Calculations on Cd2OSe [P4/nmm] with PBEsol yield a volume of 18.4 Å³ per atom.

With mBEEF, we obtain for Al$_{3}$Si$_{2}$Y$_{2}$ [No. 12] a volume of 18.9 Å³ per atom. In the lab, it shows a volume of 19.11 Å³/atom (293 K, diffraction).

Calculations on Al$_{6}$Fe$_{5}$ [No. 71] with PET-OMat-S (machine-learned potential) yield a volume of 12.9 Å³ per atom.

With vdW-DF2, we obtain for C$_{3}$NTi$_{2}$V$_{2}$ [No. 166] a volume of 9.9 Å³ per atom.

Calculations on C$_{10}$H$_{10}$F$_{6}$ClN$_{2}$P [No. 12] with r²SCAN+D3(BJ) yield a volume of 11.3 Å³ per atom.

Calculations on S$_{2}$Se$_{2}$V$_{5}$ [No. 12] ((001) in-plane biaxial strain of +3.6%) with HSE12s yield a volume of 15.1 Å³ per atom.

With B3LYP, we obtain for hexagonal InN a volume of 16.0 Å³ per atom. Experiment gives InN (P63mc) a volume of 15.39 Å³/atom (diffraction).

Calculations on In5GaAs3Sb3 [Pmm2] (+1.5% biaxial strain in the (100) plane) with PBEsol yield a volume of 31.0 Å³ per atom.

Calculations on C$_{6}$H$_{6}$BFO$_{2}$ [No. 14] ((010) in-plane biaxial strain of +1%) with HSE06+D3 yield a volume of 9.8 Å³ per atom. Measurements on unstrained C6H6BFO2 (P21/c) find a volume of 9.74 Å³/atom (100 K, diffraction).

Calculations on Au$_{5}$BiS$_{4}$ [No. 2] with PET-OMat-S (machine-learned potential) yield a volume of 24.7 Å³ per atom.

With PBEsol, we obtain for CuGa$_{2}$Ir$_{4}$Mn [No. 123] a volume of 13.3 Å³ per atom.

Calculations on O$_{2}$W [No. 141] with WC yield a volume of 10.7 Å³ per atom. Experimentally, O2W (P21/c) has a volume of 11.09 Å³/atom (diffraction).

Calculations on CuO$_{3}$V [No. 204] ((111) in-plane biaxial strain of +0.8%) with MACE-MPA-0 (machine-learned potential) (remark: doubtful: the cells may differ in a second way, such as a distortion that only some of them made, so their differences needn't come from the stated change) yield a volume of 10.1 Å³ per atom.

With MACE-MPA-0 (machine-learned potential), we obtain for ClO$_{4}$Sb$_{2}$Y [No. 123] a volume of 15.8 Å³ per atom.

With PET-OMat-S (machine-learned potential), we obtain for MgPbSnTe$_{3}$ [No. 156] a volume of 31.7 Å³ per atom.

With HSEsol+SOC, we obtain for CaFS [No. 12] a volume of 18.2 Å³ per atom.